Computed values

GGA-PBEsol predicts that In<sub>4</sub>Sb<sub>3</sub>N (space group P-43m) has a V/N of 29 Å³ per atom. PET-OMAD-S (machine-learned potential) gives Na (space group P63/mmc) a V/N of 36 Å³ per atom. In experiments on it, the volume is 37.81 Å³/atom (5 K, diffraction).